DFT results

We ran PBE on rutile VO₂ ([001], [110] shear strain component = +1.5%) and found that its average DOS within approximately ±0.2 eV of the Fermi level is 0.513 states/eV per atom, its spin polarisation in the vicinity of the Fermi level is 96.57 %, its largest atomic spin magnetic moment is 1.051 μ_B, its strain energy is 0.885 meV/atom and its shear stress σs is 1.886 GPa.

Experiment gives Ge0.25Si0.75 (diamond-type random alloy, Fd-3m) a highest zone-centre phonon of 502 cm⁻¹ (film, 300 K, Raman scattering). When ordered Ge₀.₂₅Si₀.₇₅ [P-4m2, No. 115] (ε_biax = -1.5% in the (100) plane) is calculated with MACE-MPA-0 (machine-learned potential) (remark: without LO-TO splitting), the highest-frequency Γ mode without LO–TO splitting is 419 cm^-1.

We ran MACE-MPA-0 (machine-learned potential) on Ti4IrCu3 [P4/mmm] and found that its min. optical phonon freq. at Γ (imag. as negative) is -75.42 cm^-1.

We ran PBEsol on Pd₂AgLi [Fm-3m, No. 225] (remark: without LO-TO splitting) and found that its highest-frequency Γ mode without LO–TO splitting is 337 cm^-1.

We ran WC on HfSi₃O₈ [P3, No. 143] (at 1.5 GPa) and found that its directional harmonic mean hole mass ⟨1/mh*⟩⁻¹ is 2.232 m₀.

We ran vdW-DF-C09 on BaMnAsCl [Cm] (+3.6% biaxial strain in the (001) plane, other dimensions held) and found that its net magnetization is 0.00 μB per atom.

We ran PBEsol on a two-dimensional crystal of PtS₂ and found that its theoretical electronic band gap is 1.77 eV.

In the lab, CdSe (P63mc) shows an electron mass of 0.13 m_e (wurtzite, 300 K). When wurtzite CdSe is calculated with LDA, the electron effective mass m* is 0.05 m₀.

When ordered Ge₀.₄Si₀.₆O₂ [C2, No. 5] is calculated with rigid-ion Morse (force field), the average volume per atom is 23.8 Å³/atom.

We ran LDA on ZnSiN₂ [P-6m2, No. 187] and found that its min. optical phonon freq. at Γ (imag. as negative) is -356.3 cm^-1.

Experiment gives CdTiO3 (Pna21) a volume of 11.03 Å³/atom (diffraction). We ran PBEsol on CdTiO3 [R3c] and found that its average volume per atom is 11.2 Å³/atom.

We ran WC on Co2PtAl4 [Cm] and found that its net magnetization is 0.09 μB per atom.

As measured, Ga0.5Al1.5O3 (alloy, R-3c) has a band gap of 7.88 eV (film, XPS energy-loss onset). We ran HSE06@PBE on ordered Ga₀.₅Al₁.₅O₃ [R3, No. 146] (ε_biax = +0.8% in the (0001) plane) and found that its theoretical lowest direct band-gap energy E_dir is 6.132 eV.

We ran SevenNet-l3i5 (machine-learned potential) on MgBNi₃ [Pm-3m, No. 221] and found that its ΔHf is -0.28 eV atom⁻¹.

When ordered Mg₀.₂Cd₀.₂Zn₀.₆O [R3m, No. 160] (ε_biax = -1.5% in the (10-10) plane) is calculated with SevenNet-l3i5+D3(BJ) (machine-learned potential), the strain energy is 3.072 meV/atom and the ⟨σ∥⟩ (tension positive) is -2.531 GPa.

When ordered Ge₀.₁₂₅Si₀.₈₇₅ [Pmm2, No. 25] (at 1 GPa) is calculated with PET-OMat-S (machine-learned potential), the average volume per atom is 20.5 Å³/atom.

We ran PBEsol on ZnHgSeTe [Pmm2] (+3% biaxial strain in the (001) plane) and found that its average volume per atom is 28.7 Å³/atom.

When ordered NiGe₀.₂₅Si₀.₇₅ [Pm, No. 6] is calculated with PBE, the D_calc is 6.440 g/cm³, the nearest-neighbor distance averaged over all atoms is 2.305 Å, the unit cell dimension a is 5.257 Å, the b lattice parameter is 3.369 Å, the lattice constant c is 5.702 Å and the conventional unit cell angle β is 90.05 deg.

We ran PET-OMat-S (machine-learned potential) on Hf3Ge2SiN8 [Pm] and found that its average volume per atom is 14.4 Å³/atom.

We ran PBEsol on Hg3Zn3SeTe5 [P3m1] (+1% biaxial strain in the (0001) plane) and found that its theoretical electronic band gap is 0.00 eV.

We ran PBE on Mg₂HfSiO₆ [R3, No. 146] (remark: without LO-TO splitting) and found that its highest-frequency Γ mode without LO–TO splitting is 695 cm^-1.

When CoNi₂Cu₂ [R3m, No. 160] (ε_biax = +1.5% in the (0001) plane) is calculated with MACE-MPA-0 (machine-learned potential), the strain energy is 5.506 meV/atom and the ⟨σ∥⟩ (tension positive) is 5.012 GPa.

We ran EAM (force field) on NiFe2 [P-3m1] and found that its average volume per atom is 11.4 Å³/atom.

When KNi₄Ga₂ [I4/mcm, No. 140] is calculated with PBE, the largest atomic spin magnetic moment is 0.000 μ_B.